Crystal & Symmetry & Case & lab value & Functional & V/N [Å³ per atom] \\
\hline
L12 TaIr$_{3}$ & Pm$\bar{3}$m & - & volume 14.70 Å³/atom (diffraction) & WC & 14.7 \\
O6 Pb1 Sn2 Sr1 & R3 & - & - & MACE-MPA-0 (machine-learned potential) & 15.7 \\
beta-ZrSi & Cmcm & - & volume 17.49 Å³/atom (diffraction) & PBEsol & 17.2 \\
Zr2S2SeTe & P3m1 & - & - & rVV10 & 25.9 \\
Al1 Co1 Ir1 Zr1 & F$\bar{4}$3m & - & - & PBEsol & 14.7 \\
As1 In4 N2 P1 & Pmm2 & - & - & PBEsol & 20.5 \\
Mg1 Na1 O2 Rb1 & C2/c & - & - & HSE06 & 16.0 \\
In1 S1 Tl1 & Cmcm & -0.8% isotropic strain within the (001) plane & - & PET-OMAD-S (machine-learned potential) & 26.3 \\